When yttrium substituting for barium (9-fold site) in hexagonal Ba5Al5P (space group P-6m2, #187) (substituted fraction x = 1/15) is calculated with BEEF-vdW (remark: doubtful: it includes the strain energy of another functional's geometry), the substitution energy is 0.5 eV. When a (100) slab of monoclinic Ta4In (space group C2/m, #12) (thickness t = 6.8 Å) is calculated with HSE, the calculated electronic band gap is 0.0 eV. When trigonal TiTa2Mo6 (space group P-31m, #162) is calculated with r2SCAN+SOC, the density of states N(E) averaged over approximately EF ± 0.2 eV is 0.661 states/eV per atom. When a (111) slab of cubic PdZn3 (space group Pm-3m, #221) (thickness t = 4.4 Å) is calculated with r²SCAN, the surface energy γ is 1.0 J/m². When a neutral Co vacancy in SrLaCoH6 (space group F-43m) (36-atom cell, from the pure elements) is calculated with r²SCAN (remark: doubtful), the E_f is 1.5 eV. We ran r²SCAN on S substituting for O (site 1 of 3) in thortveitite-type Ca2As2O7 (space group C2/m) (1 in 21) (remark: doubtful: the cell's symmetry or starting geometry may have kept it from a lower structure) and found that its substitution energy is 3.4 eV. When gallium substituting for bismuth (site 2 of 2) in monoclinic SrBi2O4 (space group C2/m, #12) (substituted fraction x = 1/8) is calculated with M08-HX, the calculated largest eigenvalue gap in the neighborhood of the Fermi level is 6.455 eV and the calculated E_gap (HOMO-LUMO) is 6.455 eV. When a neutral platinum-site vacancy (site 1 of 3) in monoclinic TiPt3SSe7 (space group Cm, #8) (supercell size: 24 atoms) is calculated with rVV10 (remark: doubtful: it relaxed to a cell whose proportions differ from the given one's by over 8%), the density of states N(E) averaged over approximately EF ± 0.4 eV is 0.333 states/eV per atom. When orthorhombic Pd6Au5Al (space group Immm, #71) is calculated with GGA-PBEsol, the lowest zone-center optical phonon frequency (negative if imaginary) is 58.94 cm⁻¹. When chlorine substituting for sulfur (site 2 of 2) in orthorhombic AgAlS2 (space group Pna21, #33) (substituted fraction x = 1/16) is calculated with SevenNet-0 (machine-learned potential), the substitution energy is -0.3 eV. When orthorhombic Pt5PdNi6 (space group Immm, #71) is calculated with EAM (force field), the polycrystalline shear modulus in the Voigt-Reuss-Hill approximation is 56.76 GPa, the E_Hill is 156.3 GPa, the Poisson's ratio νH in the Hill approximation is 0.376, the aggregate compressional wave velocity VP is 4.273 km s⁻¹, the transverse elastic wave velocity in the polycrystal is 1.903 km s⁻¹ and the Debye temperature derived from elastic moduli is 274.3 K. We ran BEEF-vdW on hexagonal Hf4ZnInC2 (space group P-6m2, #187) and found that its density of states N(E) averaged over approximately EF ± 0.4 eV is 0.492 states/eV per atom. We ran HSE on a (001) slab of monoclinic Cu2HfS2Se (space group C2/m, #12) (thickness t = 13.3 Å) and found that its EA is 3.5 eV. We ran MS-PBEl on orthorhombic Ga4AlN4P (space group Imm2, #44) and found that its density of states N(E) averaged over approximately EF ± 0.4 eV is 0.047 states/eV per atom. When cubic Bi5Se8 (space group F-43m, #216) is calculated with LDA, the V/N is 32 Å3/atom. When the (11-20) surface of Ru5Co2 (space group R-3m) (6.6 Å film) is calculated with GGA-PBEsol, the surface energy γ is 3.0 J/m². When cobalt substituting for iron in orthorhombic RuFeSi (space group Cmcm, #63) (25% Co-doped) is calculated with TM, the density of states N(E) averaged over approximately EF ± 0.4 eV is 0.804 states/eV per atom, the spin polarization near EF is -19.56 %, the total spin moment per cell is 8.005 μ_B and the largest atomic spin magnetic moment is 2.035 μ_B. When monoclinic NbIr5 (space group P2/m, #10) is calculated with GGA-PBEsol, the incompressibility is 353 GPa. When K3OBr (space group Pm-3m) is calculated with PBE0, the calculated largest eigenvalue gap in the neighborhood of the Fermi level is 2.847 eV and the calculated E_gap (HOMO-LUMO) is 2.847 eV. We ran MACE-MPA-0 (machine-learned potential) on MgGa5 (space group C2/m) and found that its lowest zone-center optical phonon frequency (negative if imaginary) is 52.82 cm⁻¹. We ran r²SCAN on a neutral aluminum-site vacancy in tetragonal SrZn2AlSi (space group I4mm, #107) (supercell size: 25 atoms) and found that its density of states N(E) averaged over approximately EF ± 0.4 eV is 0.308 states/eV per atom. When a neutral gallium-site vacancy (site 2 of 4) in monoclinic Ga4Al4N7P (space group Cm, #8) (supercell size: 32 atoms) is calculated with r²SCAN (remark: doubtful: the moment doesn't fit the electron count, so bands are partly filled on this k-mesh), the calculated largest eigenvalue gap in the neighborhood of the Fermi level is 0.874 eV and the calculated E_gap (HOMO-LUMO) is 0.000 eV. When a (001) slab of orthorhombic BaSe3 (space group Cmcm, #63) (thickness t = 5.8 Å) is calculated with HSE, the calculated lowest direct band-gap energy E_dir is 1.786 eV. In the lab, bulk BaSe3 (P-421m) shows a smallest direct gap of 1.7 eV (powder, optical absorption edge). When a neutral tellurium-site vacancy (next to 2 Cd and 2 Hg) in monoclinic Cd2HgSeTe2 (space group Cm, #8) (supercell size: 36 atoms) is calculated with GGA-PBEsol, the calculated largest eigenvalue gap in the neighborhood of the Fermi level is 0.673 eV and the calculated E_gap (HOMO-LUMO) is 0.673 eV. We ran GGA-PBEsol on a (110) slab of cubic VMnCoSi (space group F-43m, #216) (thickness t = 5.9 Å) and found that its mean nearest-neighbour distance is 2.361 Å, its extent of the slab's atomic coordinates along the surface normal is 4.057 Å and its minimum distance between any two atoms is 2.312 Å. When silver substituting for copper in chalcopyrite CuInSe2 (substituted fraction x = 1/10) is calculated with r²SCAN, the substitution energy is 0.2 eV. We ran r²SCAN on indium substituting for bismuth in tetragonal YAuBi2 (space group P4/mmm, #123) (substituted fraction x = 1/16) and found that its density of states N(E) averaged over approximately EF ± 0.4 eV is 0.430 states/eV per atom. When a (100) slab of tetragonal CaPt3Si (space group I4mm, #107) (thickness t = 8.0 Å) is calculated with HSE03, the vacuum work function is 4.1 eV. We ran GGA-PBEsol on the (100) surface of YCoRuGe2 (space group I-4m2) (6.1 Å film) and found that its vacuum work function is 4.4 eV. We ran SevenNet-0 (machine-learned potential) on silicon substituting for gallium in monoclinic Ru2GaB (space group P21/m, #11) (substituted fraction x = 1/8) and found that its substitution energy is -0.5 eV. We ran GGA-PBEsol on a (110) slab of monoclinic Ca2V2O7 (space group C2/m, #12) (thickness t = 16.7 Å) and found that its surface energy γ is 0.5 J/m². When a neutral Rh-on-Al antisite (next to 6 Al, 3 Co, 1 Cu and 1 Rh) in RhCoCu2Al6 (space group P3m1) (30-atom cell) is calculated with r²SCAN, the density of states N(E) averaged over approximately EF ± 0.4 eV is 0.426 states/eV per atom.